La2MoO5 (I4/m), antimony replacing molybdenum (Sb_Mo), 1 in every 4 substituted
functional: DFT (r2SCAN)
a-axis length: 8.954 Å
lattice constant c: 6.136 Å
average bond length at the dopant site (4 nearest neighbors): 1.971 Å
atomic volume change ΔΩ/Ω0: 1.140 %

Ti3InN (Pm-3m)
functional: DFT (PBEsol)
a-axis length: 4.149 Å
experimental value: a = 4.19 Å (powder)

Pt2Te3 (C2/m), silver replacing platinum (Ag_Pt) (next to 6 Te), 1 in every 12 substituted
functional: DFT (r2SCAN)
a-axis length: 6.998 Å
lattice constant b: 4.039 Å
lattice constant c: 17.76 Å
average bond length at the dopant site (6 nearest neighbors): 2.836 Å
atomic volume change ΔΩ/Ω0: 0.091 %

La3Ag2Al4 (C2/m)
functional: DFT (r2SCAN)
a-axis length: 11.33 Å
lattice constant b: 4.718 Å
lattice constant c: 8.909 Å
ρ: 5.593 g/cm3
mean NN distance: 2.885 Å
β (conventional cell): 112.6 °

CuZrP2 (P4/nmm), Mn substituting for Cu, 1 in 8
functional: DFT (r2SCAN)
a-axis length: 3.599 Å
lattice constant c: 9.341 Å
average bond length at the dopant site (8 nearest neighbors): 2.494 Å
atomic volume change ΔΩ/Ω0: 0.333 %

α-germanium(II) selenide (Pnma), cadmium replacing germanium (Cd_Ge), 1 in every 16 substituted
functional: r2SCAN+rVV10
a-axis length: 11.05 Å
lattice constant b: 3.813 Å
lattice constant c: 4.529 Å
average bond length at the dopant site (3 nearest neighbors): 2.652 Å
atomic volume change ΔΩ/Ω0: 0.214 %

ordered Sn0.5Ge0.5Te (Cm), antimony replacing tin (Sb_Sn) (site 3 of 4), 1 in every 12 substituted
functional: DFT (r2SCAN)
a-axis length: 7.917 Å
lattice constant b: 4.337 Å
lattice constant c: 28.40 Å
average bond length at the dopant site (6 nearest neighbors): 3.166 Å
atomic volume change ΔΩ/Ω0: -0.336 %

Ti4GaN2 (Cmcm), oxygen replacing nitrogen (O_N), doped with 12.5% oxygen
functional: DFT (r2SCAN)
a-axis length: 3.128 Å
lattice constant b: 10.33 Å
lattice constant c: 10.71 Å
average bond length at the dopant site (6 nearest neighbors): 2.147 Å
atomic volume change ΔΩ/Ω0: 0.059 %